Computed values

Crystal & Symmetry & Case & observed & Theory & Remark & Result \\
\hline
Au$_{3}$NbS$_{2}$Se$_{2}$ & Cmm2 & - & - & vdW-DF-C09 & - & mean electron effective mass 0.23 electron masses \\
Sc$_{4}$Au$_{3}$Zn & P4/mmm & - & - & MACE-MPA-0 (machine-learned potential) & - & volume 20 Å³ per atom \\
RbYbS$_{2}$ & P6$_{3}$/mmc & - & RbYbS2 (R-3m): volume = 26.11 Å³/atom (293 K, diffraction) & r2SCAN & - & volume 26 Å³ per atom \\
Zn$_{2}$Ge$_{2}$PAs$_{3}$ & C2 & - & - & r2SCAN & - & mean distance from the Zn site to its 4 nearest neighbours 2.428 Å \\
Pt$_{3}$AuSn$_{8}$ & R$\bar{3}$ & at 6 GPa & - & CHGNet 0.3.0 (machine-learned potential) & - & volume 22 Å³ per atom \\
MgPbP$_{2}$ & I$\bar{4}$2d & - & - & GAM & - & mean electron effective mass 0.10 electron masses \\
CuAuInAlTe$_{4}$ & I$\bar{4}$ & -1.6% biaxial strain in the (110) plane & - & HISS & - & calculated smallest direct gap 1.114 eV; energy relative to the unstrained cell 4.846 meV/atom; mean in-plane stress, positive in tension -1.641 GPa \\
BaCrS$_{2}$ & P4/nmm & spins 90° spiral & - & HSE06 & - & net magnetic moment 0.0 μB per atom \\
Ba$_{4}$Pt$_{2}$AuZn & P$\bar{6}$m2 & - & - & PBEsol & - & formation energy -0.5 eV per atom \\
Bi2CN2O2 & P-3m1 & on the lattice of Y2CN2O2 & - & PBEsol & - & mean distance to the nearest neighbour 1.818 Å; mean distance from the Bi site to its 7 nearest neighbours 2.368 Å \\
phenanthrene (C$_{14}$H$_{10}$) & - & at 1 GPa & - & HSE06+D3 & - & calculated band gap 3.6 eV \\
Ti$_{4}$FeAu & P4/mmm & - & - & LAK & - & density of states within about 0.2 eV of the Fermi level 0.532 states/eV per atom \\
ScGe2BiTe5 & P3m1 & - & - & r²SCAN+rVV10 & - & calculated band gap 0.7 eV \\
CdSiF$_{6}$ & R$\bar{3}$ & - & - & WC & - & mean electron effective mass 0.56 electron masses \\
eta2-AlCu & C2/m & +0.75% biaxial strain in the (001) plane & unstrained AlCu (C2/m): volume = 14.03 Å³/atom (diffraction) & BLYP & - & volume 15 Å³ per atom \\
V2AgO6 & P-1 & - & - & r2SCAN & doubtful: it includes the strain energy of another functional's geometry & formation energy -2.0 eV per atom \\
LaTiAl$_{2}$O$_{6}$ & P$\bar{3}$m1 & on the lattice of LaLuAl2O6 & - & MS0 & - & density of states within about 0.2 eV of the Fermi level 0.379 states/eV per atom; spin polarisation near the Fermi level 100 %; largest spin moment on one atom 0.934 μB \\
PtSSe & P63mc & - & - & LDA & - & mean electron effective mass 0.23 electron masses \\
RuO$_{4}$ & C2/c & - & - & HSE06+D3 & - & calculated band gap 3.9 eV \\
Lu$_{2}$CN$_{2}$O$_{2}$ & P$\bar{3}$m1 & - & - & r²SCAN0 & - & calculated smallest direct gap 6.133 eV \\
PtAlO$_{4}$ & P$\bar{4}$2$_{1}$m & - & - & r2SCAN & - & density 8.019 g/cm³; mean distance to the nearest neighbour 1.895 Å \\
tetragonal WO$_{3}$ & P4/ncc & - & - & optB88-vdW & doubtful: the cell's symmetry or starting geometry may have kept it from a lower structure & hole mass (harmonic mean over directions) 1.620 m_e \\
LiNbIrTl & F$\bar{4}$3m & - & - & r2SCAN & - & formation energy -0.3 eV per atom \\
BaNa$_{2}$GeSSe$_{3}$ & Cm & +2% biaxial strain in the (001) plane & - & HSE06 & - & lattice constant a 8.231 Å; lattice constant b 11.01 Å; lattice constant c 6.410 Å; density 3.888 g/cm³; mean distance to the nearest neighbour 2.545 Å; shortest distance from Se to its first shell of neighbours 2.356 Å \\
ScTaN$_{2}$O & P4mm & - & - & HSE06 & - & calculated band gap 2.4 eV \\
Zn$_{5}$HgSe$_{3}$Te$_{3}$ & P3m1 & +6.75% shear strain between [11-20] and [1-100] & - & N12 & doubtful: the gap is so narrow that the bands may be crossed or inverted & calculated band gap 0.1 eV \\
Zr$_{4}$Co$_{5}$Ag$_{3}$Sn$_{4}$ & P$\bar{4}$3m & - & - & PBEsol & - & formation energy -0.2 eV per atom \\
Ca$_{2}$LuPt$_{7}$P$_{3}$ & I$\bar{4}$m2 & - & - & r2SCAN & - & density 12.62 g/cm³; mean distance to the nearest neighbour 2.533 Å; lattice constant a 4.065 Å; lattice constant c 27.28 Å; mean distance from the Lu site to its 12 nearest neighbours 2.896 Å \\
Cd$_{7}$STe$_{6}$ & R3m & - & - & r2SCAN & - & hole mass (harmonic mean over directions) 0.225 m_e \\
stannite Cu$_{2}$CdSnS$_{4}$ & I$\bar{4}$2m & - & band gap = 1.41 eV & SCAN0 & - & calculated smallest direct gap 2.021 eV \\
TiTaO$_{4}$ & P2/c & - & - & r2SCAN & - & density 7.213 g/cm³; mean distance to the nearest neighbour 1.954 Å \\
SrFeN$_{2}$ & Cmce & +2.25% biaxial strain in the (100) plane & - & PET-MAD-S 1.6 (machine-learned potential) & - & volume 14 Å³ per atom \\